Computed values

ordered SnTe0.75S0.25 (space group R3m) / r2SCAN+rVV10 / equilibrium crystal shape (ECS) flatness: 1
TiV4MnRu2 (space group P4/mmm) / r²SCAN / volume: 14 Å^3/atom
CaInTe2 (110) surface (space group P4/mmm) / r2SCAN+rVV10 / workfunction: 4.2 eV
LiCaPrBONTe2 (space group C2) / r2SCAN+rVV10 / formation energy: -1.9 eV/atom
Ru4Si7 (space group R3) / r²SCAN / G: 47 GPa / Young's modulus E: 130 GPa
CaMnSi (space group P4/nmm) / r²SCAN / mass per unit volume: 3.29 g/cc / signed distance to the hull of all other phases (positive above): -67 meV per atom / cohesive energy of the solid: 3.85 eV/atom
MgSn(CO3)2 (space group R-3) / a hybrid's calculation of manganese's light (HSE06 ΔSCF on r2SCAN+U's structure, scaled to measurement) / Mn²⁺ emission energy: 1.77 eV
Co3WN4 (space group I-42m) / r²SCAN / G: 53 GPa / Young's modulus E: 141 GPa
Sc2Hf3C2N3 (space group I4/mmm) / r²SCAN / formation energy: -1.7 eV/atom
TaNb4Bi (space group Pmmn) / r²SCAN / formation energy: 0.1 eV/atom
Li3Au4 (41-50) surface (space group R-3), slab: large / r²SCAN / hydrogen adsorption energy calculated with the r²SCAN functional: -0.16 eV / sulfur adsorption energy calculated with the r²SCAN functional: -1.24 eV / r²SCAN adsorption energy difference ΔE_H* − ΔE_S*: 1.07 eV
Ca2Cd2P2Se (space group R-3m) / DD-RSH-CAM with spin-orbit coupling / calculated DD-RSH-CAM minimum direct gap minus fundamental gap: 0.00 eV